| crystal | space group | case | theory | remark | result | observed |
|---|---|---|---|---|---|---|
| titanium(IV) oxide (TiO<sub>2</sub>) | P4<sub>2</sub>/nmc, no. 137 | in the unit cell of ZrO<sub>2</sub> | GW (G0W0 from PBE) | - | calculated band gap 2.75 eV | unstrained TiO2 (anatase, I41/amd): band gap 3.2 eV |
| Li<sub>2</sub>SbAsO<sub>6</sub> | R-3, no. 148 | R-3 ordering, 100% unlike pairs | PBEsol | doubtful | hole mass (harmonic mean over directions) 3.268 m_e | - |
| PbSn<sub>3</sub>O<sub>8</sub> | Cmmm, no. 65 | - | PBE | doubtful: the gap is so narrow that the bands may be crossed or inverted | calculated smallest direct gap 0.426 eV | - |
| Ta3Si4As2 | C222 | - | PET-OMat-S (machine-learned potential) | - | lowest optical phonon at the zone centre (negative if imaginary) 98.33 cm⁻¹ | - |
| cubic barium titanium oxide | - | - | r²SCAN | doubtful: it includes the strain energy of another functional's geometry | energy relative to the P4mm structure 2.92 meV/atom | - |
| SnHfO<sub>4</sub> | Cmmm, no. 65 | in the unit cell of SnGeO<sub>4</sub> | GLLB-SC | - | calculated smallest direct gap 5.801 eV | - |
| wurtzite gallium mononitride | - | under biaxial strain of +2.4% in the (10-10) plane, other dimensions fixed | PBEsol | - | calculated smallest direct gap 1.249 eV | unstrained GaN (2H, P63mc): band gap 3.39 eV (direct) |
| TaNbW<sub>2</sub>S<sub>8</sub> | Pmm2, no. 25 | +1.5% (010) biaxial strain | GFN1-xTB (tight binding) | - | volume 17.0 Å³ per atom | - |
| IrCo<sub>2</sub>Pt | C2/m, no. 12 | - | PET-OMat-S (machine-learned potential) | - | bulk modulus 183 GPa | - |
| HfFe<sub>6</sub>Si<sub>6</sub> | P6/mmm, no. 191 | - | r²SCAN | not the ground state; doubtful: it includes the strain energy of another functional's geometry | formation energy -0.35 eV per atom | - |
| V<sub>3</sub>InO<sub>6</sub> | R3, no. 146 | FM | PBE | - | volume 23.0 Å³ per atom | - |
| PbZn<sub>4</sub>Se<sub>5</sub> | R3m, no. 160 | - | B3LYP | - | calculated smallest direct gap 2.191 eV | - |
| CuSe | P63mc | - | PBE+D4 | - | density of states within about 0.2 eV of the Fermi level 0.806 states/eV per atom; mean Fermi velocity 4.455 10⁵ m/s | - |
| chromic chloride (CrCl<sub>3</sub>) | - | two-dimensional crystal | r²SCAN | without LO-TO splitting | highest zone-center phonon frequency 394 cm⁻¹ | - |
| TaSnS<sub>2</sub>Se<sub>2</sub> | - | two-dimensional crystal | LDA | - | mean distance to the nearest neighbour 2.504 Å; height between the outermost atoms 3.116 Å; lattice constant a 3.526 Å; lattice constant b 6.526 Å; mean distance from the Ta site to its 6 nearest neighbours 2.509 Å | - |
| zinc blende cadmium(II) telluride | F-43m, no. 216 | +2% (111) biaxial strain | PET-MAD-S 1.6+D3(BJ) (machine-learned potential) | - | volume 35.3 Å³ per atom | unstrained CdTe (F-43m): volume 34.01 Å³/atom (diffraction) |